Benchmark for KBF4 (Pnma)

Density
- calculated, r2SCAN meta-GGA: 2.1 g/cm³
- expt.: 2.5 g/cm³ (avogadrite)

Volume
- calculated, r2SCAN meta-GGA: 16.57 Å³/atom
- expt.: 13.90 Å³/atom (diffraction)

Formation energy
- calculated, r2SCAN meta-GGA: -3.229 eV/atom
- expt.: -1881.5 kJ/mol, or -3.2501 eV/atom (formation enthalpy, 298 K)
- expt.: -1887 kJ/mol, or -3.26 eV/atom (formation enthalpy, single crystal, 298 K, reaction calorimetry)
- expt.: -1884 kJ/mol, or -3.255 eV/atom (formation enthalpy, 298 K, Kubaschewski's thermochemical tables)
- expt.: -1884.1 kJ/mol, or -3.2546 eV/atom (formation enthalpy, orthorhombic, 298 K)